{"compound": "Sc2TeSe", "space_group": "P4/mmm, tetragonal", "method": "HSE06", "remark": "doubtful: it includes the strain energy of another functional's geometry", "energy of mixing from ScSe and ScTe in the Fm-3m structure [meV/atom]": 68.06}
{"compound": "Nb2Se3", "space_group": "P3m1", "method": "rVV10", "theoretical band gap [eV]": 0.0, "expt.": "Nb2Se3 (P21/m): band gap = 0 eV (a metal, no gap)"}
{"compound": "HgCdBeS3(11-20) slab", "space_group": "P3m1, trigonal", "system": "7.8 Å film", "method": "LDA", "ionization potential [eV]": 6.1}
{"compound": "GaZn5Ca6", "space_group": "Cmmm, orthorhombic", "method": "PET-OMat-S (machine-learned potential)", "bulk modulus [GPa]": 32}
{"compound": "Ba2Sr3Pd", "space_group": "Immm", "system": "(100) surface, 11.0 Å film", "method": "r2SCAN+SOC", "remark": "doubtful: it includes the strain energy of another functional's geometry", "surface energy [J/m2]": 0.5}
{"compound": "Pd3V13", "space_group": "Amm2, orthorhombic", "method": "HISS", "density of states within about 0.4 eV of the Fermi level [states/eV per atom]": 0.688}
{"compound": "Ba2MgGa7", "space_group": "P-4m2", "system": "Ag substituting for Mg, 1 in 4", "method": "HSE06", "density of states within about 0.4 eV of the Fermi level [states/eV per atom]": 0.257}
{"compound": "Zr3AlN", "space_group": "Cmcm", "system": "Pb substituting for Zr (14-fold site), 16.7% Pb", "method": "r2SCAN+rVV10", "density of states within about 0.4 eV of the Fermi level [states/eV per atom]": 0.547}